Computed values

Within r2SCAN, a P-for-Se substitution (P_Se) in AlZnAsSe (R3m, No. 160) (sublattice concentration 1/7) is found to have a unit-cell edge length a of 3.990 Å, a cell parameter along the c axis of 19.66 Å, an average bond length at the dopant site (4 nearest neighbors) of 2.314 Å and an atomic volume change ΔΩ/Ω0 of -0.811 %.

Zn8CuHf3 (Cm, No. 8) was studied in r2SCAN, where its unit-cell edge length a equals 8.833 Å, its length of lattice vector b equals 5.100 Å and its cell parameter along the c axis equals 8.749 Å.

Within r2SCAN, a Rh-for-Pt substitution (Rh_Pt) in MnP-type platinum silicide (x_Rh = 12.5%) is found to have a unit-cell edge length a of 5.563 Å, a length of lattice vector b of 3.578 Å, a cell parameter along the c axis of 5.980 Å, an average bond length at the dopant site (10 nearest neighbors) of 2.640 Å and an atomic volume change ΔΩ/Ω0 of -1.327 %.

Within r2SCAN+D3(BJ), P substituting for Se (3-fold site) in Sb2SeTe2 (P-1) (1 in 6) is found to have a unit-cell edge length a of 4.161 Å, a length of lattice vector b of 11.02 Å, a cell parameter along the c axis of 11.32 Å, an average bond length at the dopant site (3 nearest neighbors) of 2.629 Å and an atomic volume change ΔΩ/Ω0 of -1.171 %.

Within r2SCAN, a Ga-for-Al substitution (Ga_Al) in Al2Nb3C (P4132, No. 213) (sublattice concentration 1/8) is found to have a unit-cell edge length a of 7.089 Å, an average bond length at the dopant site (12 nearest neighbors) of 2.878 Å and an atomic volume change ΔΩ/Ω0 of -0.252 %.

AlBAs2 (P1, No. 1) was studied in r2SCAN, where its unit-cell edge length a equals 3.664 Å, its length of lattice vector b equals 6.543 Å and its cell parameter along the c axis equals 9.693 Å.

Within r2SCAN, TiIr2RhAl4 (R-3m) (remark: not the ground state) is found to have a unit-cell edge length a of 4.288 Å and a cell parameter along the c axis of 20.98 Å.

P substituting for N (next to 1 Li, 1 Nb and 4 Sc) in LiSc2NbN4 (Fmm2) (1 in 16) was studied in r2SCAN, where its unit-cell edge length a equals 6.363 Å, its length of lattice vector b equals 9.040 Å, its cell parameter along the c axis equals 6.382 Å, its average bond length at the dopant site (6 nearest neighbors) equals 2.407 Å and its atomic volume change ΔΩ/Ω0 equals 4.986 %.

Within r2SCAN, Bi substituting for Sb (site 6 of 8) in In3AlSb4 (Cm) (1 in 16) is found to have a unit-cell edge length a of 29.96 Å, a length of lattice vector b of 4.574 Å, a cell parameter along the c axis of 7.929 Å, an average bond length at the dopant site (4 nearest neighbors) of 2.855 Å and an atomic volume change ΔΩ/Ω0 of 0.547 %.

BaTiO3 (C2/c) was studied in HSE06, where its unit-cell edge length a equals 11.03 Å, its length of lattice vector b equals 10.89 Å, its cell parameter along the c axis equals 6.122 Å, its crystallographic density Dx equals 4.326 g/cm^3, its average nearest-neighbour interatomic distance equals 1.948 Å and its conventional unit-cell parameter β equals 103.2 °. In the lab, BaTiO3 (P4mm) shows a density of 6.02 g/cm³ (300 K).

A Se-for-O substitution (Se_O) in ferroelectric lithium tantalate (sublattice concentration 1/24) was studied in HSE06, where its unit-cell edge length a equals 5.222 Å, its cell parameter along the c axis equals 13.98 Å, its average bond length at the dopant site (4 nearest neighbors) equals 2.438 Å and its atomic volume change ΔΩ/Ω0 equals 5.015 %.

Within r2SCAN, AlCu2Sc3 (P4/mmm, No. 123) is found to have a unit-cell edge length a of 3.261 Å, a cell parameter along the c axis of 10.03 Å, a crystallographic density Dx of 4.500 g/cm^3, an average nearest-neighbour interatomic distance of 2.808 Å and a smallest interatomic separation of 2.767 Å.

Within r2SCAN, a Mo-for-Cr substitution (Mo_Cr) in C11b AlCr2 (I4/mmm, No. 139) (x_Mo = 10%) is found to have a unit-cell edge length a of 2.962 Å, a cell parameter along the c axis of 8.678 Å, an average bond length at the dopant site (4 nearest neighbors) of 2.455 Å and an atomic volume change ΔΩ/Ω0 of 2.771 %.

Within r2SCAN, Sn7Ge4Si (P3m1, No. 156) is found to have a unit-cell edge length a of 4.373 Å and a cell parameter along the c axis of 21.52 Å.

Within r2SCAN, MgZrRh (Pnma) is found to have a unit-cell edge length a of 5.609 Å, a length of lattice vector b of 4.732 Å, a cell parameter along the c axis of 8.210 Å, a crystallographic density Dx of 6.657 g/cm^3, an average nearest-neighbour interatomic distance of 2.667 Å and a smallest interatomic separation of 2.666 Å.

Within r2SCAN, Au substituting for Cu in GeCu2O4 (C2/c) (1 in 8) is found to have a unit-cell edge length a of 7.914 Å, a length of lattice vector b of 7.923 Å, a cell parameter along the c axis of 6.429 Å, an average bond length at the dopant site (4 nearest neighbors) of 2.080 Å and an atomic volume change ΔΩ/Ω0 of 6.008 %.

Within r2SCAN, a Sr-for-Ba substitution (Sr_Ba) (8-fold site) in tribarium silicate (I4/mcm, No. 140) (sublattice concentration 1/12) is found to have a unit-cell edge length a of 7.267 Å, a cell parameter along the c axis of 11.23 Å, an average bond length at the dopant site (8 nearest neighbors) of 2.729 Å and an atomic volume change ΔΩ/Ω0 of -1.256 %.

Ruddlesden-Popper Fe2Sr3O7 was studied in r2SCAN, where its unit-cell edge length a equals 3.830 Å and its cell parameter along the c axis equals 20.11 Å. Experiment gives Fe2Sr3O7 (I4/mmm) a = 3.864, c = 20.146 Å (Ruddlesden-Popper n=2).

Within PBEsol, Tl3Nd (Pm-3m, No. 221) is found to have a unit-cell edge length a of 4.737 Å. When it is measured, a = 4.737 Å (diffraction).

Within PBEsol, antiperovskite InLa3C is found to have a unit-cell edge length a of 5.165 Å, a crystallographic density Dx of 6.551 g/cm^3, an average nearest-neighbour interatomic distance of 2.796 Å and an average distance between C and its 6 nearest neighbours of 2.583 Å. Experimentally, it has a = 5.2 Å (powder X-ray diffraction).

Within r2SCAN, Cd4SSeTe2 (P-4m2, No. 115) is found to have a unit-cell edge length a of 4.454 Å and a cell parameter along the c axis of 12.49 Å.

Pd2MoGe3 (Pmc21, No. 26) was studied in r2SCAN, where its unit-cell edge length a equals 3.557 Å, its length of lattice vector b equals 9.415 Å, its cell parameter along the c axis equals 5.658 Å, its crystallographic density Dx equals 9.231 g/cm^3, its average nearest-neighbour interatomic distance equals 2.507 Å and its smallest interatomic separation equals 2.468 Å.

Within r2SCAN+D3(BJ), a Nb-for-Ti substitution (Nb_Ti) in Sn3TiS5Se3 (Pm, No. 6) (sublattice concentration 1/4) is found to have a unit-cell edge length a of 6.432 Å, a length of lattice vector b of 3.664 Å, a cell parameter along the c axis of 12.00 Å, an average bond length at the dopant site (6 nearest neighbors) of 2.520 Å and an atomic volume change ΔΩ/Ω0 of 0.580 %.

Within PBEsol, Ca2In4O7N (P1) (far pair) is found to have a unit-cell edge length a of 5.606 Å, a length of lattice vector b of 6.459 Å, a cell parameter along the c axis of 10.76 Å and a shortest N–N distance of 4.242 Å.